First-principles data

Pd₄Au₅ (#139) / EAM (force field) / atomic volume 16 Å³/atom
Ni₄CoAu₂In₃ (#6) / HSE06 hybrid DFT / atomic volume 16 Å³/atom
Hf3SnO8 (P2) / MACE-MPA-0 (machine-learned potential) / atomic volume 12 Å³/atom
HfIrCoIn (#216) / DFT (PBEsol) / atomic volume 16 Å³/atom
GdGa2 (P6/mmm) / PET-OMat-S (machine-learned potential) / atomic volume 22 Å³/atom; vs measured: volume = 21.30 Å³/atom (diffraction)
ZrIrAs (Imm2) / SevenNet-l3i5 (machine-learned potential) / atomic volume 18 Å³/atom
Mo₂W₃Al (#8) / EAM (force field) / atomic volume 16 Å³/atom
A15 Nb₃Ga (#223) / SevenNet-l3i5 (machine-learned potential) / atomic volume 18 Å³/atom; vs measured: volume = 17.21 Å³/atom (diffraction)